Computed values

| Compound | Space group | System | Theory | Remark | Result | expt. |
|---|---|---|---|---|---|---|
| Ag7Cu | R-3m | - | N12 | doubtful: it includes the strain energy of another functional's geometry | E$_f$ 0.03 eV/atom | - |
| La$_5$TiSe$_4$ (lanthanum titanium selenide) | I4/m, No. 87 | - | rMS-RPBEl | - | magnetic moment per atom 0.48 μ_B/atom | - |
| CN$_3$Nb$_2$V$_2$ | Cmmm, No. 65 | - | DFT (r2SCAN) | - | D$_{calc}$ 7.132 g/cm^3; ⟨d$_{NN}$⟩ 2.110 Å; a 6.098 Å; lattice constant b 8.577 Å; cell length c 3.042 Å; average of the 6 shortest interatomic distances from the Nb site 2.151 Å | - |
| TiSe$_5$ (titanium selenide) | Cmcm, No. 63 | +2.4% biaxial strain in the (010) plane, other dimensions held | mBEEF | - | R at 589 nm 44.30 %; n at 589 nm 2.459; optical extinction coefficient at a wavelength of 589 nm 2.386; n at 193 nm 1.038; optical extinction coefficient at a wavelength of 193 nm 1.363 | - |
| PtPdIr$_6$Si$_4$ (platinum palladium iridium silicide) | Pm, No. 6 | - | PET-OMat-S (machine-learned potential) | - | volume per atom 14.0 Å^3/atom | - |
| TiVGe2 | Pmm2 | -3% biaxial strain in the (100) plane | DFT (r2SCAN) | - | theoretical energy gap 0.00 eV | - |
| EuLiTeF | P4/nmm | - | DFT (r2SCAN) | - | softest optical mode frequency at q = 0 (negative if unstable) 71.70 cm⁻¹ | - |
| LiH4PCO3 | P21/c | +2.4% uniaxial strain along [010], other dimensions held | HSE06+D3(BJ) | - | theoretical energy gap 7.55 eV | - |
| LaRhGa$_4$Si$_2$ (lanthanum rhodium gallium silicide) | P4/mmm, No. 123 | - | r²SCAN+SOC | - | E$_f$ -0.54 eV/atom | - |
| intermetallic USn | R-3m, No. 166 | - | MACE-MPA-0 (machine-learned potential) | without LO-TO splitting | highest optical phonon frequency at Γ 141 cm⁻¹ | - |
| AgAlS$_2$ (silver aluminum sulfide) | P4$_2$/m, No. 84 | - | r²SCAN+D3(BJ) | - | harmonic mean of the directional hole effective masses 0.801 m₀ | - |
| cubic Br$_3$CsPb | Pm-3m, No. 221 | -1.5% uniaxial strain along [001] | PET-OMAD-S (machine-learned potential) | - | volume per atom 40.0 Å^3/atom | unstrained Br3CsPb (Pm-3m): volume 40.45 Å³/atom (diffraction) |